DFT results

formula	space group	observed	functional	remark	result
Ag2SeO3 (silver selenite)	P2_1/c	-	r²SCAN	-	highest phonon frequency 765 cm-1; highest longitudinal phonon frequency at gamma 757 cm-1; mean phonon frequency 255 cm-1; Debye temperature of the mean phonon frequency 489 K; widest phonon gap 196 cm-1; zero point energy 47.4 meV/atom
Ba5Ti2N6 (barium titanium nitride)	P-1	-	r²SCAN	-	highest phonon frequency 783 cm-1; mean phonon frequency 265 cm-1; Debye temperature of the mean phonon frequency 509 K; widest phonon gap 72 cm-1; zero point energy 49.3 meV/atom; isochoric specific heat at 298 K 0.315 J/(g K)
BaV4O9 (barium vanadium oxide)	P2/c	-	r²SCAN+U	-	highest phonon frequency 1005 cm-1; highest longitudinal phonon frequency at gamma 1000 cm-1; mean phonon frequency 385 cm-1; Debye temperature of the mean phonon frequency 738 K; widest phonon gap 180 cm-1; zero point energy 71.5 meV/atom
Se2S	P1	-	r²SCAN+rVV10	-	highest phonon frequency 366 cm-1; highest longitudinal phonon frequency at gamma 363 cm-1
CaMn2PN	Cmcm	-	r²SCAN	-	highest phonon frequency 796 cm-1; highest longitudinal phonon frequency at gamma 796 cm-1; mean phonon frequency 272 cm-1; Debye temperature of the mean phonon frequency 522 K; widest phonon gap 306 cm-1; zero point energy 50.6 meV/atom
Fe(PO4)F	C2/c	-	r²SCAN+U	may be too low, without LO-TO splitting	highest phonon frequency 1040 cm-1
SmNiIn intermetallic	P-62m	-	r²SCAN	-	highest phonon frequency 208 cm-1; mean phonon frequency 112 cm-1; Debye temperature of the mean phonon frequency 215 K; widest phonon gap 29 cm-1; zero point energy 20.9 meV/atom; isochoric specific heat at 298 K 0.225 J/(g K)
NbSe2Br2	C2/m	-	r²SCAN+rVV10	-	highest phonon frequency 349 cm-1; highest longitudinal phonon frequency at gamma 349 cm-1; mean phonon frequency 159 cm-1; Debye temperature of the mean phonon frequency 305 K; widest phonon gap 64 cm-1; zero point energy 29.6 meV/atom
Bi2Te3 (bismuth telluride)	R3m	Bi2Te3 (R-3m): Debye temperature 155 K (calorimetric, low-temperature limit)	r²SCAN+rVV10	-	highest phonon frequency 147 cm-1; mean phonon frequency 82 cm-1; Debye temperature of the mean phonon frequency 157 K; widest phonon gap 0 cm-1; zero point energy 15.2 meV/atom; isochoric specific heat at 298 K 0.153 J/(g K)
CuMg(SeO4)2	P21/c	-	r²SCAN	-	highest phonon frequency 976 cm-1; highest longitudinal phonon frequency at gamma 976 cm-1; mean phonon frequency 408 cm-1; Debye temperature of the mean phonon frequency 783 K; widest phonon gap 194 cm-1; zero point energy 75.9 meV/atom
Li2RhIn	F-43m	-	r²SCAN	-	highest phonon frequency 407 cm-1; mean phonon frequency 225 cm-1; Debye temperature of the mean phonon frequency 431 K; widest phonon gap 100 cm-1; zero point energy 41.8 meV/atom; isochoric specific heat at 298 K 0.383 J/(g K)
SnGeVO6	P42nm	-	r²SCAN+U	-	highest phonon frequency 819 cm-1; mean phonon frequency 414 cm-1; Debye temperature of the mean phonon frequency 794 K; widest phonon gap 12 cm-1; zero point energy 77.0 meV/atom; isochoric specific heat at 298 K 0.473 J/(g K)
Li3LaBi2 intermetallic	P-3m1	-	r²SCAN	-	highest phonon frequency 363 cm-1; highest longitudinal phonon frequency at gamma 349 cm-1; mean phonon frequency 176 cm-1; Debye temperature of the mean phonon frequency 337 K; widest phonon gap 39 cm-1; zero point energy 32.7 meV/atom
Cs2RbIrCl6 (cesium rubidium iridium chloride)	Fm-3m	-	r²SCAN+rVV10	-	highest phonon frequency 351 cm-1; mean phonon frequency 137 cm-1; Debye temperature of the mean phonon frequency 264 K; widest phonon gap 137 cm-1; zero point energy 25.6 meV/atom; isochoric specific heat at 298 K 0.312 J/(g K)
CaMn7O12 (calcium manganese oxide)	Im-3	-	r²SCAN+U	may be too low, without LO-TO splitting	highest phonon frequency 592 cm-1
AgAlGeSe4	I-4	-	r²SCAN+rVV10	-	highest phonon frequency 383 cm-1; highest longitudinal phonon frequency at gamma 383 cm-1; mean phonon frequency 168 cm-1; Debye temperature of the mean phonon frequency 323 K; widest phonon gap 52 cm-1; zero point energy 31.3 meV/atom
Zn3As2O6 (zinc orthoarsenite)	Pbam	-	r²SCAN	-	highest phonon frequency 812 cm-1; mean phonon frequency 336 cm-1; Debye temperature of the mean phonon frequency 644 K; widest phonon gap 82 cm-1; zero point energy 62.5 meV/atom; isochoric specific heat at 298 K 0.482 J/(g K)
Na2Fe2OSe2	I4/mmm	Debye temperature 277 K (polycrystal, calorimetric, T^3 term of low-temperature heat capacity)	r²SCAN	-	highest phonon frequency 476 cm-1; mean phonon frequency 178 cm-1; Debye temperature of the mean phonon frequency 342 K; widest phonon gap 57 cm-1; zero point energy 33.2 meV/atom; isochoric specific heat at 298 K 0.489 J/(g K)
Rb2PtH4 (rubidium platinum hydride)	P4_2/mnm	-	r²SCAN	-	highest phonon frequency 2074 cm-1; mean phonon frequency 648 cm-1; Debye temperature of the mean phonon frequency 1243 K; widest phonon gap 769 cm-1; zero point energy 120.5 meV/atom; isochoric specific heat at 298 K 0.282 J/(g K)
Ca4P2Te	I-42d	-	r²SCAN+rVV10	-	highest phonon frequency 337 cm-1; highest longitudinal phonon frequency at gamma 337 cm-1; mean phonon frequency 172 cm-1; Debye temperature of the mean phonon frequency 329 K; widest phonon gap 0 cm-1; zero point energy 31.9 meV/atom
Ti6CO2	P-31m	-	r²SCAN	-	highest phonon frequency 639 cm-1; mean phonon frequency 317 cm-1; Debye temperature of the mean phonon frequency 608 K; widest phonon gap 95 cm-1; zero point energy 58.9 meV/atom; isochoric specific heat at 298 K 0.549 J/(g K)
Bi2NiGeO6	R3	-	r²SCAN+U	-	highest phonon frequency 685 cm-1; mean phonon frequency 313 cm-1; Debye temperature of the mean phonon frequency 601 K; widest phonon gap 26 cm-1; zero point energy 58.3 meV/atom; isochoric specific heat at 298 K 0.311 J/(g K)
Sr4Se3S	R-3m	-	r²SCAN+rVV10	-	highest phonon frequency 263 cm-1; highest longitudinal phonon frequency at gamma 263 cm-1; mean phonon frequency 131 cm-1; Debye temperature of the mean phonon frequency 250 K; widest phonon gap 0 cm-1; zero point energy 24.3 meV/atom
Sn3(PO4)F3	R3	-	r²SCAN	-	highest phonon frequency 1087 cm-1; highest longitudinal phonon frequency at gamma 1087 cm-1